Simulation summary

r²SCAN run on Zn5Mg7Y (space group Imm2, #44) finished: volume = 19.0 Å³ per atom
r²SCAN run on Zn4Pt4Ca (space group P42/nmc, #137) finished: volume = 17.1 Å³ per atom
r²SCAN+U run on MnHf(AsO4)2 (space group I-4m2) finished: volume = 11.7 Å³ per atom
r²SCAN+U run on LiMn2P4O14 (space group P1, #1) finished: volume = 11.8 Å³ per atom
r²SCAN run on Cr2Pd9Cu (space group P4/mmm) finished: volume = 14.6 Å³ per atom
r²SCAN+rVV10 run on TiLa3Se6 (space group Cmc21, #36) finished: volume = 29.5 Å³ per atom
r²SCAN run on BiYSiO5 (space group Pbca, #61) finished: volume = 13.3 Å³ per atom
r²SCAN+rVV10 run on Al2Se5 (space group I4/m, #87) finished: volume = 24.3 Å³ per atom
r²SCAN+rVV10 run on Rb3IrO2 (space group Pnnm) finished: volume = 24.7 Å³ per atom
r²SCAN run on MgSbH (space group P2/m, #10) finished: volume = 17.9 Å³ per atom
r²SCAN run on Ba2SrTc2N6 (space group C2/m) finished: volume = 19.1 Å³ per atom
r²SCAN run on AgPt2Mg3Y3 (space group P-62m, #189) finished: volume = 21.8 Å³ per atom
r²SCAN run on ordered Mg0.25Zn0.75Ag (space group Pmm2, #25) finished: volume = 16.2 Å³ per atom
r²SCAN run on AuAg4Sr (space group F-43m, #216) finished: volume = 20.6 Å³ per atom
r²SCAN run on CsSO3Cl (space group P21/c, #14) finished: volume = 21.1 Å³ per atom
r²SCAN+rVV10 run on SiTe2 (space group P21/c, #14) finished: volume = 32.7 Å³ per atom
r²SCAN run on TcHgF5 (space group C2/c, #15) finished: volume = 15.3 Å³ per atom
r²SCAN run on Co6Nb2B (space group Fm-3m, #225) finished: volume = 11.2 Å³ per atom
r²SCAN run on Ru3Lu2Si5 (space group P4/mnc, #128) finished: volume = 15.5 Å³ per atom [experiment: volume 15.69 Å³/atom (diffraction)]
r²SCAN run on Ag2IrMg8 (space group C2/m, #12) finished: volume = 19.3 Å³ per atom
r²SCAN+rVV10 run on C18H38N4O7 (space group C2, #5) finished: volume = 8.1 Å³ per atom
r²SCAN run on InAuPdY (space group F-43m, #216) finished: volume = 20.1 Å³ per atom
r²SCAN+U+rVV10 run on MnPbRbCl5 (space group C2/c, #15) finished: volume = 31.9 Å³ per atom
r²SCAN+rVV10 run on Nd7MnBr12 (space group R-3) finished: volume = 33.6 Å³ per atom